First-principles data

1. Sc2Rh2Zn (space group Immm): r2SCAN+rVV10 calculated band-gap energy 0.00 eV
2. LuAlCO (space group R-3m), same cell size and shape as ScAlCO: HSE06 hybrid DFT calculated band-gap energy 1.09 eV
3. Sr3InO (space group Pm-3m), (001) biaxial strain, ε∥ = +2%, ε⊥ = 0: GGA-PBEsol calculated band-gap energy 0.00 eV
4. CsRbK2Au2Sb2 (space group Pm), -0.5% biaxial strain in the (001) plane: vdW-DF3-opt1 calculated band-gap energy 1.00 eV
5. Ta2Pd3Ag (space group P4mm): LAK calculated band-gap energy 0.00 eV
6. CdHgSe2 (space group P3m1), superlattice with a 2 + 2 repeat: SCAN0 calculated band-gap energy 1.22 eV
7. RbHS (space group Cmcm), biaxial ε∥ = +1%, (001) plane: RS-DDH calculated band-gap energy 5.68 eV
8. Sr2CdAsSb (space group Cmc2_1), biaxial ε∥ = +1%, (010) plane: SCAN calculated band-gap energy 0.60 eV
9. Ca2NCl (space group P6_3/mmc): DD-RSH-CAM calculated band-gap energy 4.46 eV
10. K2Li4LaAcAs4 (space group C2/m): DD-RSH-CAM calculated band-gap energy 1.73 eV
11. Al (space group P-62m): HSE06 hybrid DFT calculated band-gap energy 0.00 eV; vs measured: Al (Fm-3m): band gap 0 eV (a metal, no gap)
12. Mg2CdO3 (space group P-6m2), same cell size and shape as Mg2ZnO3: AM05 calculated band-gap energy 1.27 eV
13. AuSnAs (space group R3m): DFT-LDA calculated band-gap energy 0.41 eV
14. CaGa2Se4 (space group I422): HSE06 hybrid DFT calculated band-gap energy 2.67 eV
15. beta-TeO3, biaxial ε∥ = +0.8%, (10-10) plane: HSE06 hybrid DFT calculated band-gap energy 2.80 eV; vs measured: unstrained TeO3 (R-3c): optical gap 3.1 eV (at an unstated temperature, by diffuse reflectance)
16. CoSn2 (space group I4/mcm), -1.5% uniaxial strain along [110]: r2SCAN meta-GGA calculated band-gap energy 0.00 eV
17. Mg2Hg4Te3Se3 (space group P1): r2SCAN meta-GGA calculated band-gap energy 0.42 eV
18. Al2TeSe4 (space group I4/m): r2SCAN meta-GGA calculated band-gap energy 1.71 eV
19. BaCaScTaO6 (space group F-43m): DSH calculated band-gap energy 5.99 eV
20. Ni7Ge (space group Fm-3m), (001) biaxial strain, ε∥ = +3.6%, ε⊥ = 0: r2SCAN meta-GGA calculated band-gap energy 0.00 eV
21. TiAl (space group P4/mmm), same cell size and shape as MnAl: HSEsol calculated band-gap energy 0.00 eV; vs measured: unstrained TiAl (phase not stated): band gap 0 eV (metallic, no gap)
22. Ta4TiN5 (space group P-6m2): GGA-PBEsol calculated band-gap energy 0.00 eV
23. NaLuTe2 (space group R-3m): HSE06 hybrid DFT calculated band-gap energy 1.95 eV
24. Nb3W2Mo (space group P2/m), uniaxial [001] strain of +2.25%: r2SCAN+SOC calculated band-gap energy 0.00 eV